Ta2VMoC4 [R3m] by SevenNet-l3i5 (machine-learned potential) → bulk elastic modulus 310 GPa
TaSn [No. 198] by r²SCAN → bulk elastic modulus 156 GPa
CsCuSe [No. 63] by GGA-PBEsol → bulk elastic modulus 16 GPa
CuGe₂P₃ [No. 44] by r²SCAN → bulk elastic modulus 91 GPa [experiment: CuGe2P3 (alloy, F-43m): bulk modulus = 86.7 GPa]
SrSnSSe [No. 25] by PET-OMAD-S (machine-learned potential) → bulk elastic modulus 45 GPa
ScSbO₄ [No. 14] by GGA-PBEsol → bulk elastic modulus 188 GPa
B5Al2P4As3 [R3m] by GGA-PBEsol → bulk elastic modulus 113 GPa
Zn₆ZrO₈ [No. 225] by vdW-DF2 → bulk elastic modulus 116 GPa
Ta₂TiMo₉ [No. 71] by GGA-PBEsol → bulk elastic modulus 255 GPa
Cs2AcLaTeS3 [Pm] by MACE-MPA-0+D3(BJ) (machine-learned potential) → bulk elastic modulus 33 GPa
Mo₃WO₁₂ [No. 1] by PET-OMat-S (machine-learned potential) → bulk elastic modulus 41 GPa
Hf₃NbCN₃ [No. 221] by PET-OMAD-S (machine-learned potential) → bulk elastic modulus 263 GPa